Computed values

Pd6AlBBi in #174; SevenNet-l3i5 (machine-learned potential); E_f: -0.41 eV per atom
IrV2HfO8 in #12; PET-OMat-S (machine-learned potential); bulk elastic modulus: 227 GPa
Y3CH5 in P-62m; DFT-PBEsol; E_f: -0.26 eV per atom
Nb2Se8I in #97; PET-OMat-S (machine-learned potential); E_f: -0.56 eV per atom
MnSe in Pmc21, -2% uniaxial strain along [100]; DFT (LDA); atomic volume: 21.4 A^3/atom [lab value: unstrained MnSe (P63mc): volume 24.70 Å³/atom (diffraction)]
CoPtFe in #44; DFT-PBE; atomic volume: 13.1 A^3/atom
GeC in #156; PET-MAD-S 1.6+D3(BJ) (machine-learned potential); arithmetic mean of the Voigt and Reuss shear moduli: 150.7 GPa; E_VRH: 355.1 GPa; c11: 408.5 GPa; c12: 92.02 GPa; c13: 52.03 GPa; c33: 446.4 GPa
SbI2 in I4/mmm; PBE+D3; atomic volume: 33.9 A^3/atom
SnNb3Hf3Sb in #146; DFT-PBE; atomic volume: 20.4 A^3/atom
GeBi2Te4 in #160; PET-OMat-S (machine-learned potential) (remark: doubtful: it includes the strain energy of another functional's geometry); E_f: -0.17 eV per atom [lab value: GeBi2Te4 (R-3m): formation enthalpy -114 kJ/mol]
Hf3GeO8 in P-43m, +1% biaxial strain in the (111) plane; DFT-PBE; computed E_gap: 4.27 eV
ordered PbS0.25Se0.75 in #74; DFT (LDA); atomic volume: 26.3 A^3/atom
NiCoGeSi in #4; DFT (r2SCAN); electronic DOS in a window of about ±0.2 eV centered on the Fermi energy: 0.440 states/eV per atom
Al2FeLa3O9 in #123, pressure: 4 GPa; PET-OMat-S (machine-learned potential); atomic volume: 11.0 A^3/atom
alpha-LiSiNO, -2.4% axial strain in the [010] direction; DFT-PBE; atomic volume: 9.9 A^3/atom
AlGaNP in #156, -2.4% axial strain in the [11-20] direction; DFT (LDA); lowest ω_opt(Γ) (< 0 if imaginary): 111.7 cm^-1
MnLi2N2 in #164, -1.5% axial strain in the [1-100] direction; hybrid DFT (HSE06); computed E_gap: 1.95 eV
SnCdO2 in #99; DFT (LDA); atomic volume: 16.2 A^3/atom
AlIn5P6 in #115, [001] axis strained by +2.4%, remaining dimensions unchanged; HSE06@PBE; computed E_gap: 1.23 eV
Mg3Zn3SSe5 in Cm, +1.5% biaxial strain in the (001) plane; HSE06@PBE; computed minimum direct band gap: 2.529 eV
ordered Ba0.5Sr0.5O in #166; DFT (r2SCAN) (remark: without LO-TO splitting); highest phonon wavenumber at q = 0 (without LO–TO splitting): 411 cm^-1
HfC in Fm-3m, on the lattice of NbC; MACE-MPA-0 (machine-learned potential); arithmetic mean of the Voigt and Reuss shear moduli: 252.9 GPa; E_VRH: 621.9 GPa; c11: 789.6 GPa; c12: 180.1 GPa; c44: 223.2 GPa [lab value: unstrained HfC (B1 NaCl, Fm-3m): C12 114 GPa (298 K); unstrained HfC (Fm-3m): Young's modulus 462 GPa (polycrystal, 298 K, C/Hf 0.967, adjusted to zero porosity), C11 500 GPa, C44 180 GPa; unstrained HfC (rock salt, Fm-3m): shear modulus 179 GPa]
Mn3AgO2F6 in #14; PBE+U; largest on-site spin moment: 4.120 Bohr magnetons
ordered NaTa0.5Nb0.5O3 in #99; SevenNet-l3i5+D3(BJ) (machine-learned potential); lowest ω_opt(Γ) (< 0 if imaginary): -76.69 cm^-1